## CoNi4Si10 [Immm], -3% biaxial strain in the (100) plane, other dimensions held
GFN1-xTB (tight binding) results
strain-induced change in total energy: 20.68 meV/atom
direction-averaged in-plane stress σ_ip (positive for tension): -8.388 GPa

## HfMo2 [Fd-3m]
SevenNet-0 (machine-learned potential) results
volume per atom: 18 Å³/atom
measured: volume 17.97 Å³/atom (diffraction)

## Pt2CuAl6 [I4/mmm, No. 139], +0.75% biaxial strain in the (001) plane
EAM (force field) results
wavenumber of the lowest-lying optical phonon at the Brillouin zone centre (negative if imaginary): -33.48 1/cm

## IrAuGe2 [Pmn21, No. 31]
PET-OMat-S (machine-learned potential) results
remark: without LO-TO splitting
ω_max(Γ): 230 1/cm

## Ga3PAs2 [Pmm2, No. 25]
PBEsol results
maximum first-shell bond length around phosphorus: 2.381 Å

## RuCuAl2 [P4/mmm, No. 123]
PBEsol results
lattice parameter a: 4.151 Å
lattice parameter c: 3.014 Å
mass density: 6.989 g/cc
average distance from each atom to its closest neighbor: 2.565 Å

## TaSn2S3Se3 [P3m1, No. 156], at 0.5 GPa
r2SCAN results
electronic density of states near the Fermi level (within about 0.2 eV): 0.240 states/eV per atom

## GaSe [P63/mmc, No. 194], started as NiAs type
PBE+D3(BJ) results
mass density: 5.995 g/cc
average distance from each atom to its closest neighbor: 2.745 Å
lattice parameter a: 3.769 Å
lattice parameter c: 6.698 Å
minimum distance from Ga to any other atom: 2.745 Å
measured: GaSe (hexagonal, layered): density 5.03 g/cm³

## HfGeTi2O8 [Pmm2, No. 25], +1.5% shear strain between [010] and [001]
LDA results
effective mass of electrons: 0.57 m_0

## Ba2FeCrF9 [P21, No. 4]
PBE+U results
enthalpy of formation: -3.5 eV/atom

## Sn2AsF [Pmn21, No. 31], at 1 GPa
GLLB-SC results
computed minimum direct energy gap: 1.076 eV

## TiSi2C2Sn [P3m1], at 4 GPa
PBEsol results
remark: doubtful
electron spin polarization in an energy window around E_F: 30.01 %

## BaCo3Ir4O12 [Im-3, No. 204]
PBE+U results
volume per atom: 11 Å³/atom

## Bi2S3, atomically thin sheet
PBEsol results
EA: 5.4 eV

## Sn4GeSiO8 [P3m1]
MACE-MPA-0 (machine-learned potential) results
enthalpy of formation: -1.6 eV/atom

## Co3Pd [P-3m1, No. 164]
PBEsol results
electronic density of states near the Fermi level (within about 0.4 eV): 1.052 states/eV per atom
electron spin polarization in an energy window around E_F: -58.33 %
largest on-site spin moment: 1.920 μ_B

## AlB12C2 [R-3m, No. 166]
PET-OMAD-S (machine-learned potential) results
C44: 137.9 GPa
VRH Poisson's ratio: 0.150
longitudinal wave speed c_L in a polycrystal: 12.81 km s⁻¹
transverse sound velocity v_t of the polycrystalline aggregate: 8.216 km s⁻¹
Debye temperature (elastic): 1362 K

## Ga5BP6 [Cm, No. 8]
r2SCAN results
volume per atom: 19 Å³/atom

## CrMnV2O8 [C2/m, No. 12], -0.5% biaxial strain in the (001) plane
PBE results
largest on-site spin moment: 3.630 μ_B
strain-induced change in total energy: 0.387 meV/atom
direction-averaged in-plane stress σ_ip (positive for tension): -1.060 GPa

## HgZnS2 [P63mc]
PBEsol results
remark: without LO-TO splitting
ω_max(Γ): 331 1/cm

## CaLaBi2O6 [Fm-3m, No. 225]
MACE-MPA-0 (machine-learned potential) results
compression modulus: 102 GPa

## Na6CoSi2O8 [P-1, No. 2]
PBE+U results
volume per atom: 14 Å³/atom

## α-PbSnF4 [P4/nmm]
LDA results
remark: doubtful: it includes the strain energy of another functional's geometry
enthalpy of formation: -2.4 eV/atom

## Li2MnCoP2 [P-4m2], -1% biaxial strain in the (001) plane
PBE results
wavenumber of the lowest-lying optical phonon at the Brillouin zone centre (negative if imaginary): 234.4 1/cm